DFT results

We ran DFT-HSE06 on Mg$_2$PbSe$_4$Sn in Pmm2 and found that its cell parameter a is 4.035 angstrom, its b-axis length is 5.902 angstrom, its lattice constant c is 8.299 angstrom, its mass per unit volume is 5.801 g/cc and its ⟨d$_{NN}$⟩ is 2.780 angstrom.

We ran DFT-r2SCAN on B$_4$PtV$_3$ in Pmmm and found that its cell parameter a is 2.971 angstrom, its b-axis length is 3.106 angstrom, its lattice constant c is 8.140 angstrom, its mass per unit volume is 8.646 g/cc and its ⟨d$_{NN}$⟩ is 1.991 angstrom.

We ran DFT-r2SCAN on Ag$_4$O$_3$S$_3$ in P1 (under biaxial strain of -1% in the (100) plane) and found that its cell parameter a is 4.278 angstrom, its b-axis length is 5.880 angstrom, its lattice constant c is 7.250 angstrom, its mass per unit volume is 5.704 g/cc, its ⟨d$_{NN}$⟩ is 2.113 angstrom and its min. Ag–1NN distance is 1.989 angstrom.

When palmierite-type strontium orthovanadate is calculated with DFT-r2SCAN, the cell parameter a is 5.609 angstrom, the lattice constant c is 20.12 angstrom, the mass per unit volume is 4.478 g/cc, the ⟨d$_{NN}$⟩ is 1.883 angstrom and the mean interatomic distance between vanadium and its 4 nearest neighbouring atoms is 1.707 angstrom. Experiment gives it a = 5.621, c = 20.1 Å (diffraction).

When CaGaIr$_2$Y in Imm2 is calculated with DFT-r2SCAN, the cell parameter a is 4.041 angstrom, the b-axis length is 5.768 angstrom, the lattice constant c is 8.648 angstrom, the mass per unit volume is 9.606 g/cc, the ⟨d$_{NN}$⟩ is 2.717 angstrom and the min. Ir–1NN distance is 2.550 angstrom.

When cadmium silicon diphosphide chalcopyrite is calculated with DFT-r2SCAN, the cell parameter a is 5.694 angstrom, the lattice constant c is 10.48 angstrom, the mass per unit volume is 3.957 g/cc and the ⟨d$_{NN}$⟩ is 2.334 angstrom. As measured, it has a = 5.678 Å and a density of 3.97 g/cm³ (298 K, pycnometry).

We ran DFT-r2SCAN on tetragonal copper cadmium germanium selenide (under biaxial strain of -1.2% in the (001) plane) and found that its cell parameter a is 5.704 angstrom, its lattice constant c is 11.26 angstrom, its mass per unit volume is 5.693 g/cc, its ⟨d$_{NN}$⟩ is 2.434 angstrom, its min. Se–1NN distance is 2.403 angstrom and its distance from selenium to the furthest atom in its first coordination sphere is 2.648 angstrom. Experiment gives unstrained Cu2CdGeSe4 (stannite, I-42m) a density of 5.707 g/cm³ (300 K, X-ray). Experiment gives unstrained Cu2CdGeSe4 (α, stannite type, I-42m) a = 5.748, c = 11.053 Å.

When Bi$_5$O$_{12}$SbW in P1 is calculated with DFT-r2SCAN, the cell parameter a is 6.746 angstrom, the b-axis length is 6.765 angstrom, the lattice constant c is 6.888 angstrom, the mass per unit volume is 8.685 g/cc, the ⟨d$_{NN}$⟩ is 2.035 angstrom and the min. Bi–1NN distance is 2.127 angstrom.

When Cd2HgZn3Te6 in P3m1 is calculated with DFT-r2SCAN, the cell parameter a is 4.471 angstrom, the lattice constant c is 22.08 angstrom, the mass per unit volume is 6.025 g/cc and the ⟨d$_{NN}$⟩ is 2.707 angstrom.

When Ag6Al in C2/m is calculated with DFT-r2SCAN, the cell parameter a is 8.994 angstrom, the b-axis length is 4.157 angstrom, the lattice constant c is 6.414 angstrom, the mass per unit volume is 9.441 g/cc, the ⟨d$_{NN}$⟩ is 2.819 angstrom and the lattice angle β of the conventional cell is 98.51 deg.

When TiMoSe4 in P-6m2 is calculated with r2SCAN+rVV10, the cell parameter a is 3.390 angstrom, the lattice constant c is 12.91 angstrom, the mass per unit volume is 5.940 g/cc and the ⟨d$_{NN}$⟩ is 2.544 angstrom.

We ran DFT-r2SCAN on Mg$_3$S$_2$SeTe$_3$Zn$_3$ in Cm ([010] axis strained uniaxially by -2%) and found that its cell parameter a is 18.46 angstrom, its b-axis length is 4.123 angstrom, its lattice constant c is 8.479 angstrom, its mass per unit volume is 4.203 g/cc, its ⟨d$_{NN}$⟩ is 2.497 angstrom and its min. Mg–1NN distance is 2.481 angstrom.

We ran DFT-r2SCAN on ordered In$_{0.4}$Ga$_{0.6}$P$_{0.4}$As$_{0.6}$ in R3m and found that its cell parameter a is 4.070 angstrom, its lattice constant c is 50.09 angstrom, its mass per unit volume is 5.029 g/cc and its ⟨d$_{NN}$⟩ is 2.460 angstrom.

When ordered In$_{0.25}$Ga$_{0.25}$Al$_{0.5}$P in Amm2 (under biaxial strain of +0.5% in the (001) plane) is calculated with DFT-r2SCAN, the cell parameter a is 3.960 angstrom, the b-axis length is 7.936 angstrom, the lattice constant c is 11.07 angstrom, the mass per unit volume is 3.458 g/cc, the ⟨d$_{NN}$⟩ is 2.388 angstrom and the min. Al–1NN distance is 2.347 angstrom.

We ran DFT-PBEsol on Bi$_2$BrO$_4$Tm in P4/mmm (under biaxial strain of +0.75% in the (001) plane) and found that its cell parameter a is 3.874 angstrom, its lattice constant c is 9.046 angstrom, its mass per unit volume is 8.939 g/cc, its ⟨d$_{NN}$⟩ is 2.399 angstrom, its min. O–1NN distance is 2.234 angstrom and its distance from oxygen to the furthest atom in its first coordination sphere is 2.363 angstrom. Measurements on unstrained Bi2BrO4Tm (P4/mmm) find a = 3.853, c = 9.137 Å (diffraction).

We ran DFT-HSE06 on BaS$_3$Sn in C2/m and found that its cell parameter a is 11.83 angstrom, its b-axis length is 6.946 angstrom, its lattice constant c is 6.507 angstrom, its mass per unit volume is 4.468 g/cc, its ⟨d$_{NN}$⟩ is 2.630 angstrom and its lattice angle β of the conventional cell is 101.7 deg. Experimentally, BaS3Sn (monoclinic) has a density of 4.14 g/cm³ (experimental).

When ordered Cd$_{0.5}$Zn$_{0.5}$PbSb$_{0.5}$P$_{1.5}$ in P1 (external pressure of 8 GPa) is calculated with DFT-r2SCAN, the cell parameter a is 5.765 angstrom, the b-axis length is 5.819 angstrom, the lattice constant c is 7.102 angstrom, the mass per unit volume is 6.836 g/cc, the ⟨d$_{NN}$⟩ is 2.408 angstrom and the average of the 4 shortest interatomic distances from the Pb site is 2.615 angstrom.

When AgB$_2$Ti$_2$ in Cmmm is calculated with DFT-r2SCAN, the cell parameter a is 3.028 angstrom, the b-axis length is 11.88 angstrom, the lattice constant c is 3.303 angstrom, the mass per unit volume is 6.292 g/cc and the ⟨d$_{NN}$⟩ is 2.129 angstrom.

When Ga$_2$S$_2$Te in Cc ([100] axis strained uniaxially by -3%) is calculated with DFT-HSE06, the cell parameter a is 11.28 angstrom, the b-axis length is 7.162 angstrom, the lattice constant c is 7.456 angstrom, the mass per unit volume is 4.251 g/cc and the mean ε$_{trans}$ is 0.559 %.

When InMgNO in Pmc2$_1$ is calculated with DFT-r2SCAN, the cell parameter a is 3.469 angstrom, the b-axis length is 5.898 angstrom, the lattice constant c is 5.444 angstrom, the mass per unit volume is 5.042 g/cc and the ⟨d$_{NN}$⟩ is 2.044 angstrom.

When AlHfNiPd in F-43m is calculated with DFT-r2SCAN, the cell parameter a is 6.231 angstrom, the mass per unit volume is 10.18 g/cc and the ⟨d$_{NN}$⟩ is 2.698 angstrom.

We ran HSE06+D3 on rhombohedral zinc thioindate in R3m (under biaxial strain of +0.5% in the (0001) plane) and found that its cell parameter a is 3.897 angstrom, its lattice constant c is 36.68 angstrom, its mass per unit volume is 4.370 g/cc, its ⟨d$_{NN}$⟩ is 2.435 angstrom, its min. Zn–1NN distance is 2.303 angstrom and its distance from zinc to the furthest atom in its first coordination sphere is 2.623 angstrom. When unstrained ZnIn2S4 ((III)a layered polytype, R3m) is measured, the density is 4.42 g/cm³. When unstrained ZnIn2S4 (R3m) is measured, a = 3.85, c = 37.06 Å (hexagonal cell).

We ran DFT-r2SCAN on AlGaMgSe$_2$Te$_2$ in C2 and found that its cell parameter a is 8.390 angstrom, its b-axis length is 11.19 angstrom, its lattice constant c is 5.948 angstrom, its mass per unit volume is 4.350 g/cc, its ⟨d$_{NN}$⟩ is 2.503 angstrom and its lattice angle β of the conventional cell is 133.1 deg.

We ran DFT-PBEsol on Zr6Ta3Ir2Rh in Cmmm (+1.5% biaxial strain in the (100) plane) and found that its cell parameter a is 4.580 angstrom, its b-axis length is 14.16 angstrom, its lattice constant c is 6.922 angstrom, its mass per unit volume is 11.67 g/cc, its ⟨d$_{NN}$⟩ is 2.841 angstrom and its min. Ta–1NN distance is 2.931 angstrom.

We ran DFT-r2SCAN on vanadium(II) selenide (VSe) in P6$_3$/mmc ([0001] axis strained uniaxially by +2%) (remark: not the ground state) and found that its cell parameter a is 3.768 angstrom, its lattice constant c is 6.323 angstrom, its mass per unit volume is 5.548 g/cc, its ⟨d$_{NN}$⟩ is 2.689 angstrom, its min. Se–1NN distance is 2.689 angstrom and its distance from selenium to the furthest atom in its first coordination sphere is 2.689 angstrom. Experiment gives unstrained VSe (P63/mmc) a = 3.66, c = 5.988 Å (powder).

When TaW$_7$ in P4/mmm is calculated with DFT-r2SCAN, the cell parameter a is 4.496 angstrom, the lattice constant c is 6.375 angstrom, the mass per unit volume is 18.91 g/cc and the ⟨d$_{NN}$⟩ is 2.752 angstrom.

We ran DFT-r2SCAN on monoclinic BaBiO3 in C2/m (-1% biaxial strain in the (001) plane) and found that its cell parameter a is 10.54 angstrom, its b-axis length is 6.090 angstrom, its lattice constant c is 6.224 angstrom, its mass per unit volume is 7.986 g/cc, its ⟨d$_{NN}$⟩ is 2.255 angstrom and its min. O–1NN distance is 2.119 angstrom. In the lab, BaBiO3 (perovskite, C2/m) shows a = 4.354 Å (pseudo-cubic cell parameter of monoclinic crystal, powder x-ray diffraction, on the paper's own axes). In the lab, unstrained BaBiO3 (orthorhombic) shows a density of 7.88 g/cm³.

When paramontroseite vanadium(IV) oxide (under biaxial strain of +1% in the (001) plane) is calculated with DFT-r2SCAN, the cell parameter a is 9.374 angstrom, the b-axis length is 2.863 angstrom, the lattice constant c is 4.768 angstrom, the mass per unit volume is 4.305 g/cc, the ⟨d$_{NN}$⟩ is 1.849 angstrom and the min. V–1NN distance is 1.840 angstrom. Measurements on VO2 (Pnma) find a = 9.446 Å (quoted from Muller and Joubert, on the paper's own axes). Measurements on unstrained VO2 (paramontroseite, orthorhombic, Pnma) find a density of 4 g/cm³.

We ran DFT-r2SCAN on Zn3Se2Te in Imm2 and found that its cell parameter a is 4.120 angstrom, its b-axis length is 12.34 angstrom, its lattice constant c is 5.801 angstrom, its mass per unit volume is 5.423 g/cc and its ⟨d$_{NN}$⟩ is 2.483 angstrom.

We ran DFT-r2SCAN on AlMo$_2$N$_4$W in P3m1 and found that its cell parameter a is 2.969 angstrom, its lattice constant c is 11.95 angstrom, its mass per unit volume is 8.351 g/cc and its ⟨d$_{NN}$⟩ is 1.924 angstrom.

We ran DFT-r2SCAN on NbPd$_2$ in Immm and found that its cell parameter a is 2.832 angstrom, its b-axis length is 3.926 angstrom, its lattice constant c is 8.419 angstrom, its mass per unit volume is 10.85 g/cc and its ⟨d$_{NN}$⟩ is 2.796 angstrom.

When magnesium selenide (MgSe) in P4$_2$/mnm (external pressure of 1.5 GPa) is calculated with DFT-HSE06, the cell parameter a is 7.065 angstrom, the lattice constant c is 4.250 angstrom, the mass per unit volume is 3.233 g/cc, the ⟨d$_{NN}$⟩ is 2.528 angstrom, the min. Mg–1NN distance is 2.528 angstrom and the distance from magnesium to the furthest atom in its first coordination sphere is 2.567 angstrom. In the lab, MgSe (cubic) at ambient pressure shows a density of 4.2 g/cm³.